Simulation summary

AlGeO3 in P-31m
functional: HSE
birefringence at 193 nm from the HSE06 band structure: 0.278
HSE06 refractive index at 193 nm: 2.23

hexagonal InFeO3, start: r²SCAN
functional: spin-polarised G₀W₀@r2SCAN (with r2SCAN+U's spin-orbit coupling added)
r2SCAN+G0W0 band gap with SOC: 2.38 eV
splitting between majority- and minority-spin CBMs in r²SCAN-based G0W0 with spin-orbit interaction: 0.00 eV
spin-orbit-corrected offset of the lowest empty d level above E_C in single-shot GW starting from r2SCAN: 0.00 eV

orthorhombic PdFe5 in Cmmm
functional: r²SCAN
K_0: 176 GPa

orthorhombic Ag2BaSiS4 in I222
functional: HSE
calculated E_gap: 1.94 eV
observed: Ag2BaSiS4 (I-42m): band gap = 2.32 eV (powder, diffuse reflectance)

cubic UB12 in Fm-3m
functional: r²SCAN
shear elastic modulus: 234 GPa
Young's modulus of elasticity: 527 GPa

CaHf(AsO4)2 in C2/m, (001) surface
functional: r2SCAN+rVV10
surface energy: 0.84 J/m²

tetragonal KBrF4 in I4/mcm, (213) slab
functional: r2SCAN+rVV10
surface energy: 0.36 J/m²

monoclinic RbCs6As in C2/c
functional: r²SCAN
heat of formation: -0.19 eV per atom

tetragonal MgAg2SiTe4 in I-4
functional: r²SCAN
K_0: 43 GPa

tetragonal Pt3CaGe in P4mm
functional: r2SCAN+rVV10
shear elastic modulus: 55 GPa
Young's modulus of elasticity: 148 GPa

tetragonal BeZn3Te4 in I-42m, temperature: 300
functional: r2SCAN+rVV10
c-axis phonon thermal conductivity κ_ph at room temperature (Boltzmann transport equation, r²SCAN meta-GGA): 15.19 W/m-K

orthorhombic Rb2SiP2 in Ibam, (130) slab
functional: r2SCAN+rVV10
surface energy: 0.31 J/m²

tetragonal SnBeP2 in I-42d
functional: r2SCAN+rVV10
shear elastic modulus: 55 GPa
Young's modulus of elasticity: 135 GPa

γ-TaON
functional: HSE
calculated E_gap: 3.42 eV
observed: optical gap = 2.15 eV (roughly, at an unstated temperature)

monoclinic SnYF7 in P21
functional: r2SCAN0
net magnetization: 0.00 μB per atom

monoclinic Rb2Sb3Te6 in C2/m
functional: r2SCAN+rVV10
net magnetization: 0.00 μB per atom

monoclinic Ti2Sc2O7 in C2/m, (13-1) slab
functional: r2SCAN+U+rVV10
surface energy: 1.33 J/m²

ZnS in P6222
functional: r2SCAN+rVV10
lattice thermal conductivity along the a axis at room temperature from the Boltzmann transport equation with r2SCAN: 8.09 W/m-K
lattice thermal conductivity along the b axis at room temperature (BTE, r2SCAN): 8.09 W/m-K
c-axis phonon thermal conductivity κ_ph at room temperature (Boltzmann transport equation, r²SCAN meta-GGA): 7.35 W/m-K
mean free path above which phonons carry half of the heat at room temperature (Boltzmann transport, r²SCAN): 151.6 nm
isotopically pure average lattice thermal conductivity at room temperature (r2SCAN, BTE): 8.01 W/m-K
four-phonon contribution to the total scattering rate of heat-carrying phonons at room temperature (BTE, r2SCAN): 8.1 %
observed: ZnS (F-43m): thermal conductivity = 27 W/(m K) (m-ZnS grade); ZnS (wurtzite, P63mc): thermal conductivity = 27 W/(m K) (in the basal plane)

tetragonal Ta2Ca3O8 in I41/a
functional: G₀W₀@r2SCAN (with r2SCAN's spin-orbit coupling added)
smallest direct bandgap in single-shot GW (G₀W₀) with spin–orbit effects: 6.57 eV
calculated energy of the minimum direct gap above E_g in G₀W₀ with SO coupling: 0.05 eV

tetragonal Ga3CuP2Se2 in P-4m2
functional: DD-r2SCANH with spin-orbit coupling
calculated E_gap: 1.54 eV

Ca2Pd3O8 in C2/m
functional: DD-r2SCANH with spin-orbit coupling
calculated E_gap: 2.94 eV

triclinic Cu5O10As2 in P-1
functional: r2SCAN+U
shear elastic modulus: 40 GPa
Young's modulus of elasticity: 101 GPa

FeCrTeO6 in P42nm
functional: Boltzmann equation in r2SCAN+U
remark: without scattering by spins
κ_L,max/κ_L,min at room temperature from the r²SCAN+U phonon BTE: 1.13
smallest principal value of the lattice thermal conductivity tensor at room temperature from the Boltzmann transport equation with r²SCAN+U: 23.76 W/m-K
average κ_lat (r2SCAN+U, 300 K): 24.81 W/m-K

monoclinic Nb2ZnSbTe3 in Pm
functional: r2SCAN+rVV10
cell volume per atom: 24.9 Å3/atom

triclinic SiAsS in P-1
functional: AMSET without the carriers' screening of phonons (r2SCAN's bands fitted to HSE06's, with spin-orbit coupling)
μ_p at 600 K from AMSET: 16 cm² V⁻¹ s⁻¹
maximum p-type power factor at 600 K from AMSET: 9.9 μW/(cm K²)
p-type Seebeck coefficient S (10¹⁹ cm⁻³, 600 K, AMSET): 429 uV/K
peak p-type ZT at 600 K with an assumed lattice thermal conductivity: 0.44
second-best-axis μ_p at 600 K computed with AMSET: 18 cm² V⁻¹ s⁻¹
intrinsic hole–polar-phonon scattering rate at 600 K: 71.1 per ps

tetragonal AlRe in P4/nmm
functional: the Boltzmann equation for a metal (on r2SCAN's electron-phonon coupling, with PBEsol's spin-orbit correction)
conduction-electron mean free path at room temperature calculated with r2SCAN plus any correction for spin-orbit interaction: 12.3 nm
phonon-limited electrical resistivity at room temperature (r2SCAN, including any spin-orbit correction): 42.16 μΩ·cm
300 K resistivity of 8-nm-wide square nanowires from r2SCAN, corrected for spin-orbit interaction where applicable: 90.4 μΩ·cm
r2SCAN Drude scattering time τ of electrons at room temperature, including any SOC correction: 30.7 fs
ratio of worst-direction to best-direction resistivity in r2SCAN, after any SOC correction: 1.11
electrical resistivity due to phonon scattering at room temperature in the direction of highest conductivity (r²SCAN plus any spin-orbit coupling correction): 40.82 μΩ·cm

trigonal Mn2BiO6 in P-31m, (11-22) slab
functional: r²SCAN
work function: 6.44 eV

rhombohedral Mg2BiAg3O6 in R-3c
functional: HSE06 with spin-orbit coupling, on the junction's k-mesh
calculated E_g of the junction material (with SOC): 1.53 eV

monoclinic Bi2Sr2O2S3 in C2/m
functional: HSE
cell volume per atom: 22.9 Å3/atom

tetragonal VHoO4 in I41/a
functional: r²SCAN
volumetric mass density: 6.68 g cm⁻³
energy relative to the most stable decomposition products: 22 meV/atom

SrPd2Au4 in I4/mmm
functional: r²SCAN
volumetric mass density: 13.46 g cm⁻³
energy relative to the most stable decomposition products: 18 meV/atom
cohesive energy of the solid: 3.82 eV per atom
electronic density of states at the Fermi level N(E_F): 0.33 per eV per atom

monoclinic ordered AgTe0.5S1.5 in Cc
functional: r²SCAN
K_0: 29 GPa